Simulation summary

| Crystal | Space group | System | experiment | Theory | Volume [A^3/atom] |
|---|---|---|---|---|---|
| MgYScHfO6 | R3 | - | - | vdW-DF2 | 13 |
| ordered In0.25Al0.75Sb | P3m1 | +3% biaxial strain parallel to (11-20) | - | DFT (LDA) | 31 |
| GaB3As2PSb | Cm | - | - | HSE12s | 16 |
| Tl2Se | P-3m1 | - | - | DFT (PBEsol) | 31 |
| lanthanum orthoniobate | P4/nbm | - | LaNbO4 (C2/c): volume = 13.95 Å³/atom (diffraction) | Hartree-Fock | 14 |
| PdAuNiSn2 | P3m1 | +1% biaxial strain in the (10-10) plane | - | hybrid DFT (HSE06) | 18 |
| barytocalcite BaCaC2O6 | - | - | volume = 13.32 Å³/atom (diffraction) | DFT (r2SCAN) | 13 |
| EuZn2GaSi | I4mm | - | - | hybrid DFT (HSE06) | 19 |
| KNa2P | Fm-3m | - | - | SCAN | 23 |
| Zn2Y2Cu2As3P | Cm | +2% biaxial strain parallel to (001) | - | DFT (r2SCAN) | 19 |
| KTlCu2Cl4 | I222 | - | - | DFT (PBEsol) | 26 |
| HfZrAuCu | Cmm2 | - | - | DFT (r2SCAN) | 18 |
| HfCuAl | P4/nmm | - | - | DFT (r2SCAN) | 17 |
| Lu3S2 | R-3m | - | - | DFT (PBEsol) | 21 |
| CsNaZrF6 | P312 | - | - | DFT (r2SCAN) | 21 |
| ScB3N4 | Pm | - | - | PET-MAD-S 1.6 (machine-learned potential) | 8 |
| hexagonal zinc telluride | P63mc | under uniaxial strain of -0.75% in the [11-20] direction | unstrained ZnTe (P63mc): volume = 27.59 Å³/atom (diffraction) | Stillinger-Weber (force field) | 28 |
| MoSnPb | Ima2 | - | - | DFT (PBEsol) | 21 |
| AsSeCl | P3m1 | - | - | r2SCAN+D3(BJ) | 24 |
| SrCa2LaNi | P4/mmm | -2.25% biaxial strain parallel to (100) | - | hybrid DFT (HSE06) | 36 |
| BaSrCu | I4mm | - | - | DFT (r2SCAN) | 38 |
| Ag2InGaO4 | P-3m1 | - | - | MS-B86bl | 14 |
| ordered AlAs0.5P0.5 | P-4m2 | - | - | PBEsol+D3(BJ) | 21 |
| CdAl4As4Te | R3m | - | - | DFT (r2SCAN) | 25 |
| WN | Pm-3m | -1% biaxial strain in the (001) plane | unstrained WN (P-6m2): volume = 10.23 Å³/atom (diffraction) | DFT (r2SCAN) | 11 |
| VCu2Pd | I4/mmm | - | - | SevenNet-0 (machine-learned potential) | 13 |
| strontium tin oxide | Cmcm | - | SrSnO3 (Pnma): volume = 13.07 Å³/atom (diffraction) | CHGNet 0.3.0+D3(BJ) (machine-learned potential) | 13 |
| Sc3GaN4 | Cmmm | - | - | DFT (PBEsol) | 11 |
| Hf2CAs | R3m | - | - | DFT (PBEsol) | 15 |
| MgCuO2 | P4/mmm | - | - | DFT (r2SCAN) | 10 |
| ordered In0.25Ga0.75N | Amm2 | -2% biaxial strain parallel to (001) | - | PET-OMAD-S (machine-learned potential) | 12 |
| hafnium disulphide | C2/m | - | - | HSE06+D3(BJ) | 21 |